Calculated properties

## intermetallic HfTaInAl (P4mm)
HSE results
volume: 18.9 Å^3/atom

## intermetallic NiCuAg₃ (Cm)
EAM (force field) results
volume: 15.2 Å^3/atom

## indium gallium aluminum nitride (In₂GaAlN₄) (P4̄2m), ε_biax = -3% in the (001) plane
PET-OMat-S (machine-learned potential) results
volume: 13.1 Å^3/atom

## Ga₃NAs₂ (P3m1)
r²SCAN results
volume: 18.8 Å^3/atom

## CuO (F-43m), -2.4% uniaxial strain along [110]
HSE results
volume: 11.3 Å^3/atom
expt.: unstrained CuO (C2/c): volume = 10.13 Å³/atom (diffraction)

## KRbMg3GeP4 (P2)
r²SCAN results
volume: 25.2 Å^3/atom

## Sc₄GeSe₂S (P2/m)
optPBE-vdW results
volume: 20.3 Å^3/atom

## NbW₂CN₂ (Amm2)
GGA-PBEsol results
volume: 10.4 Å^3/atom

## zirconium niobium titanium nitride (ZrNbTiN₃) (P3̄m1)
optB86b-vdW results
volume: 10.8 Å^3/atom

## Ga₅N₃As₂ (R3m), ε_biax = -2% in the (101̄0) plane
r²SCAN results
volume: 15.1 Å^3/atom

## strontium calcium nitride (SrCaN₄) (C2)
HSE results
volume: 14.2 Å^3/atom

## GeIn₂Te₄ (R3m)
optB88-vdW results
volume: 31.0 Å^3/atom